Computed values

PbHgTe2 in P-4m2 / MACE-MPA-0 (machine-learned potential) / elastic stiffness constant C11 36.83 GPa / elastic stiffness constant C12 24.78 GPa / elastic stiffness constant C13 29.44 GPa / elastic stiffness constant C33 38.80 GPa / elastic stiffness constant C44 -8.40 GPa
As1 Cd2 Cl1 in R3m, No. 160 / optB88-vdW (remark: doubtful: the cell is unstable against strain in DFT) / elastic stiffness constant C11 55.41 GPa / elastic stiffness constant C12 57.34 GPa / elastic stiffness constant C13 20.98 GPa / elastic stiffness constant C33 34.06 GPa / elastic stiffness constant C44 4.57 GPa
Si2 V2 Zr1 in I4/mmm, No. 139 / MACE-MPA-0 (machine-learned potential) / elastic stiffness constant C11 140.9 GPa / elastic stiffness constant C12 152.8 GPa / elastic stiffness constant C13 88.56 GPa / elastic stiffness constant C33 264.5 GPa / elastic stiffness constant C44 96.70 GPa
Ca1 Mg1 O3 Zn1 in P3m1, No. 156 / PBEsol / elastic stiffness constant C11 154.2 GPa / elastic stiffness constant C12 89.25 GPa / elastic stiffness constant C13 68.87 GPa / elastic stiffness constant C33 203.2 GPa / elastic stiffness constant C44 -4.33 GPa
Ca2 O6 Ti1 Zr1 in P4mm, No. 99 / MACE-MPA-0 (machine-learned potential) (remark: doubtful: it relaxed to a cell whose proportions differ from the given one's by over 8%) / elastic stiffness constant C11 187.9 GPa / elastic stiffness constant C12 33.66 GPa / elastic stiffness constant C13 49.78 GPa / elastic stiffness constant C33 61.86 GPa / elastic stiffness constant C44 -56.42 GPa
yttrium orthoaluminate in R-3c, No. 167 / PBEsol (remark: doubtful: the cell is unstable against strain in DFT) / elastic stiffness constant C11 126.0 GPa / elastic stiffness constant C12 422.4 GPa / elastic stiffness constant C13 95.65 GPa / elastic stiffness constant C33 371.2 GPa / elastic stiffness constant C44 107.4 GPa / Hill shear modulus 118.2 GPa
Al1 Ga1 Zn1 in R-3m, No. 166 / PET-OMat-S (machine-learned potential) / elastic stiffness constant C11 81.35 GPa / elastic stiffness constant C12 49.51 GPa / elastic stiffness constant C13 40.66 GPa / elastic stiffness constant C33 83.99 GPa / elastic stiffness constant C44 -1.93 GPa
Lu1 O6 Sc1 Y2 in P3m1, No. 156 / SevenNet-0 (machine-learned potential) / elastic stiffness constant C11 236.7 GPa / elastic stiffness constant C12 168.2 GPa / elastic stiffness constant C13 108.4 GPa / elastic stiffness constant C33 176.2 GPa / elastic stiffness constant C44 69.20 GPa
NiCuAl in F-43m / EAM (force field) / elastic stiffness constant C11 119.0 GPa / elastic stiffness constant C12 102.7 GPa / elastic stiffness constant C44 -2.74 GPa
Cd2AsBr in P3m1 / PBEsol+D3(BJ) (remark: doubtful: the cell is unstable against strain in DFT) / elastic stiffness constant C11 52.02 GPa / elastic stiffness constant C12 65.11 GPa / elastic stiffness constant C13 15.20 GPa / elastic stiffness constant C33 36.30 GPa / elastic stiffness constant C44 3.33 GPa
Al1 Cu1 Mo2 in P4/mmm, No. 123 / PET-OMat-S (machine-learned potential) (remark: doubtful: the cell is unstable against strain in DFT) / elastic stiffness constant C11 210.2 GPa / elastic stiffness constant C12 242.5 GPa / elastic stiffness constant C13 114.0 GPa / elastic stiffness constant C33 273.8 GPa / elastic stiffness constant C44 92.45 GPa
aluminum in Im-3m, No. 229 / PET-OMat-S (machine-learned potential) (remark: doubtful: the cell is unstable against strain in DFT) / elastic stiffness constant C11 18.95 GPa / elastic stiffness constant C12 89.48 GPa / elastic stiffness constant C44 24.44 GPa
Au3 Pd4 Sn2 in P-3m1, No. 164 / PET-OMat-S (machine-learned potential) / elastic stiffness constant C11 87.74 GPa / elastic stiffness constant C12 92.64 GPa / elastic stiffness constant C13 78.16 GPa / elastic stiffness constant C33 140.9 GPa / elastic stiffness constant C44 36.28 GPa
Hg1 Sr1 Te2 in R-3m, No. 166 / PBE / elastic stiffness constant C11 41.29 GPa / elastic stiffness constant C12 44.06 GPa / elastic stiffness constant C13 28.28 GPa / elastic stiffness constant C33 56.08 GPa / elastic stiffness constant C44 -6.03 GPa
Cd1 Mg2 Tl1 in F-43m, No. 216 / PET-MAD-S 1.6 (machine-learned potential) / elastic stiffness constant C11 20.59 GPa / elastic stiffness constant C12 41.82 GPa / elastic stiffness constant C44 4.14 GPa
Cd1 P1 Ru1 Sb1 in R3m, No. 160 / PET-OMAD-S (machine-learned potential) / elastic stiffness constant C11 64.69 GPa / elastic stiffness constant C12 168.9 GPa / elastic stiffness constant C13 42.19 GPa / elastic stiffness constant C33 73.83 GPa / elastic stiffness constant C44 -218.8 GPa
Co1 Ni3 W8 in Pm-3m, No. 221 / SevenNet-l3i5 (machine-learned potential) / elastic stiffness constant C11 172.2 GPa / elastic stiffness constant C12 190.1 GPa / elastic stiffness constant C44 29.99 GPa
Al1 As1 In2 N2 in P3m1, No. 156 / SevenNet-0 (machine-learned potential) (remark: doubtful: the cell is unstable against strain in DFT) / elastic stiffness constant C11 137.4 GPa / elastic stiffness constant C12 68.87 GPa / elastic stiffness constant C13 36.20 GPa / elastic stiffness constant C33 75.34 GPa / elastic stiffness constant C44 -2.10 GPa
Al1 Bi1 S4 Zn1 in I-4, No. 82 / PET-MAD-S 1.6+D3(BJ) (machine-learned potential) / elastic stiffness constant C11 56.00 GPa / elastic stiffness constant C12 47.54 GPa / elastic stiffness constant C13 28.69 GPa / elastic stiffness constant C33 54.59 GPa / elastic stiffness constant C44 -27.84 GPa
Al1 Ni1 Ru1 W1 in F-43m, No. 216 / PBEsol (remark: doubtful: the cell is unstable against strain in DFT) / elastic stiffness constant C11 180.5 GPa / elastic stiffness constant C12 278.4 GPa / elastic stiffness constant C44 139.8 GPa
bcc ruthenium / PBE (remark: doubtful: the cell is unstable against strain in DFT) / elastic stiffness constant C11 49.14 GPa / elastic stiffness constant C12 399.6 GPa / elastic stiffness constant C44 172.8 GPa
Al2 Ga1 N4 Y1 in P3m1, No. 156 / PET-MAD-S 1.6 (machine-learned potential) (remark: doubtful: the cell is unstable against strain in DFT) / elastic stiffness constant C11 284.5 GPa / elastic stiffness constant C12 96.01 GPa / elastic stiffness constant C13 107.4 GPa / elastic stiffness constant C33 307.3 GPa / elastic stiffness constant C44 -33.50 GPa
cuprous oxide in Pn-3m, No. 224 / PBEsol (remark: doubtful) / elastic stiffness constant C11 139.9 GPa / elastic stiffness constant C12 125.0 GPa / ν (Hill average) 0.478 / polycrystalline P-wave velocity 4.683 km/s / shear sound speed (polycrystalline) 0.951 km/s / Debye temperature from elastic constants 138.9 K [experiment: C11 126.1 GPa (cuprite, 293 K), C12 108.6 GPa (cuprite, 293 K), Poisson's ratio 0.454 (single crystal, ultrasonic), longitudinal speed of sound 4.5 km/s (single crystal), Debye temperature 188 K]
Bi3 N1 Zn1 in Pm-3m, No. 221 / PET-OMat-S (machine-learned potential) / elastic stiffness constant C11 126.3 GPa / elastic stiffness constant C12 34.09 GPa / elastic stiffness constant C44 -12.16 GPa
Cd1 I3 Rb1 in P63mc, No. 186 / PET-OMAD-S+D3(BJ) (machine-learned potential) / elastic stiffness constant C11 36.72 GPa / elastic stiffness constant C12 14.81 GPa / elastic stiffness constant C13 8.94 GPa / elastic stiffness constant C33 24.03 GPa / elastic stiffness constant C44 -11.19 GPa
Mg1 P2 Ru1 in R3m, No. 160 / PET-MAD-S 1.6 (machine-learned potential) / elastic stiffness constant C11 114.8 GPa / elastic stiffness constant C12 106.5 GPa / elastic stiffness constant C13 53.86 GPa / elastic stiffness constant C33 153.4 GPa / elastic stiffness constant C44 1.89 GPa
lead in Im-3m, No. 229 / r2SCAN (remark: doubtful: the cell is unstable against strain in DFT) / elastic stiffness constant C11 28.83 GPa / elastic stiffness constant C12 51.58 GPa / elastic stiffness constant C44 16.39 GPa
Al1 Ir1 Ni1 Pt1 in R3m, No. 160 / SevenNet-l3i5 (machine-learned potential) / elastic stiffness constant C11 290.0 GPa / elastic stiffness constant C12 281.6 GPa / elastic stiffness constant C13 158.2 GPa / elastic stiffness constant C33 262.4 GPa / elastic stiffness constant C44 6.08 GPa
Ag1 Cu2 Sn1 in F-43m, No. 216 / MACE-MPA-0 (machine-learned potential) / elastic stiffness constant C11 75.56 GPa / elastic stiffness constant C12 101.2 GPa / elastic stiffness constant C44 19.89 GPa
bismuth scandate in P3m1, No. 156 / PBEsol (remark: doubtful: the cell is unstable against strain in DFT) / elastic stiffness constant C11 164.0 GPa / elastic stiffness constant C12 154.6 GPa / elastic stiffness constant C13 84.33 GPa / elastic stiffness constant C33 130.7 GPa / elastic stiffness constant C44 57.81 GPa
K5AgSe3 in P-62m / PET-OMat-S (machine-learned potential) / elastic stiffness constant C11 27.64 GPa / elastic stiffness constant C12 22.40 GPa / elastic stiffness constant C13 0.19 GPa / elastic stiffness constant C33 21.66 GPa / elastic stiffness constant C44 -1.74 GPa
Ag1 Au2 Cu1 in Fm-3m, No. 225 / EAM (force field) / elastic stiffness constant C11 105.8 GPa / elastic stiffness constant C12 132.0 GPa / elastic stiffness constant C44 48.51 GPa